Simulation summary

crystal  space group  system  method  remark  result  experiment
monoclinic Cs1 Na1 O3 Sn2  C2  -  r2SCANh  -  theoretical lowest direct band-gap energy E_dir 2.607 eV  -
trigonal Pd1 S8 Sr1 V2  P-3  -  r2SCAN  -  theoretical lowest direct band-gap energy E_dir 0.772 eV  -
rhombohedral Al1 As1 Cd1 Se1  R3m  -  HSE06  -  theoretical lowest direct band-gap energy E_dir 1.976 eV  -
Mg2CuGaSe4  I-42m  +1.6% uniaxial strain along [110]  r2SCAN  -  theoretical lowest direct band-gap energy E_dir 1.386 eV  -
rhombohedral ordered Mg0.4Hg0.2Zn0.4Te  R3m  [0001], [11-20] shear strain component = +4.5%  optB88-vdW  -  theoretical lowest direct band-gap energy E_dir 0.509 eV  -
trigonal ordered Pb2CdSe2.5Te0.5  P-3m1  (0001) in-plane biaxial strain of +0.75%  LDA  -  theoretical lowest direct band-gap energy E_dir 0.317 eV  -
rhombohedral ordered Mg0.25Zn0.75O  R-3m  under 8 GPa pressure  N12-SX  -  theoretical lowest direct band-gap energy E_dir 3.675 eV  Mg0.25Zn0.75O (alloy, P63mc): band gap 3.83 eV (film, optical absorption)
Sr2F2ClBr  P4mm  -  HLE16  -  theoretical lowest direct band-gap energy E_dir 7.095 eV  -
CsKCdO2  C2/m  -  r2SCAN+D3(BJ)-ATM  -  theoretical lowest direct band-gap energy E_dir 1.209 eV  -
orthorhombic sodium tetrachlorozincate  Cmmm  -  evGW0@r2SCAN  -  theoretical lowest direct band-gap energy E_dir 7.426 eV  -
rhombohedral Al1 F6 Rh1  R-3  -  SCAN+rVV10  -  theoretical lowest direct band-gap energy E_dir 2.704 eV  -
Mg4CdTe5  R3m  -  HSE06  -  theoretical lowest direct band-gap energy E_dir 2.555 eV  -
monoclinic bismuth stannate  C2/m  -  HSE06  -  theoretical lowest direct band-gap energy E_dir 2.980 eV; harmonic mean of the directional hole effective masses 1.568 m₀  -
monoclinic Se1 Te1 Zr1  C2/m  -  HSE06  doubtful  theoretical lowest direct band-gap energy E_dir 0.444 eV  -
PtN2O2  R-3m  +1.5% biaxial strain in the (0001) plane  PBEsol0  -  theoretical lowest direct band-gap energy E_dir 4.571 eV  -
orthorhombic ordered Ga0.75Al0.25P0.5As0.5  Pmm2  under 1 GPa pressure  DD-r2SCANH  -  theoretical lowest direct band-gap energy E_dir 2.266 eV  -